crystal	space group	theory	remark	energy of formation [eV per atom]	expt.
BaSrRu4P4	Cmmm	r2SCAN meta-GGA	-	-1.1	-
Cs2MgCdBr6	Fm-3m	GGA-PBEsol	-	-1.6	-
CdHg2Zn2S5	R3m	PET-OMAD-S (machine-learned potential)	-	-0.5	-
RbAgO2	Pmmm	N12	-	-0.5	-
Mn2SnSe4	Cmmm	optB86b-vdW	doubtful: it includes the strain energy of another functional's geometry	-0.3	-
TaNbCrRu	P4mm	GGA-PBEsol	-	-0.2	-
NaLaTi2O6	R3	GGA-PBEsol	-	-3.1	-
ordered W0.75Mo0.25C	Pmm2	BEEF-vdW	-	-0.2	-
SrCa3Rh4Sn4	I4mm	SevenNet-l3i5 (machine-learned potential)	-	-0.7	-
Cs2V2TeSSe4	P1	PET-MAD-S 1.6 (machine-learned potential)	-	-1.0	-
PdNi2Zn	P4/mmm	MACE-MPA-0 (machine-learned potential)	-	-0.2	-
MoReS3Te	P3m1	r²SCAN+D3(BJ)-ATM	-	-0.6	-
Zr2CN	Pmmn	DFT-LDA	-	-1.6	-
FrRb2Ag3As2	R-3m	MS0	-	-0.4	-
MgHf2Pt2	Immm	HSE06 hybrid DFT	doubtful: it includes the strain energy of another functional's geometry	-0.9	-
PdCuSbO	P4/nmm	r2SCAN meta-GGA	-	-0.4	-
BaCaCu4Si4N2	Cmmm	GGA-PBEsol	-	-0.5	-
Y2LuAlO6	R-3	SevenNet-l3i5 (machine-learned potential)	-	-3.4	-
MgZrCu4	F-43m	vdW-DF-C09	doubtful: it includes the strain energy of another functional's geometry	-0.2	-
HfZrSnS6	Cm	mBEEF	doubtful: it includes the strain energy of another functional's geometry	-1.2	-
TiIrAl5	P4/mmm	mBEEF	-	-0.6	-
ordered Al0.75Ga0.25N	P-4m2	MACE-MPA-0 (machine-learned potential)	-	-1.2	-
PdTaNbS4Se2	Cm	SevenNet-l3i5 (machine-learned potential)	doubtful: it includes the strain energy of another functional's geometry	-0.8	-
In3AuSb4	I-42m	MACE-MPA-0 (machine-learned potential)	-	-0.1	-
LiCu2VSe3S	Cm	r2SCAN meta-GGA	-	-0.8	-
Sc2ZrN3	P-3m1	r²SCAN+SOC	-	-2.1	-
Ag3VTe4	P-43m	TM	-	-0.1	-
SrAu6F8	R-3	PET-MAD-S 1.6 (machine-learned potential)	-	-1.3	-
W2MoPt	Pmmm	r²SCAN+rVV10	-	0.1	-
Ta3N5	Cmcm	HSE06 hybrid DFT	-	-1.1	formation enthalpy = -849.8 kJ/mol (powder, high-temperature oxide melt drop solution calorimetry)
YPtAu2	I4/mmm	r2SCAN meta-GGA	-	-0.8	-
SrRh2SiAs	I4mm	HSE06 hybrid DFT	-	-1.0	-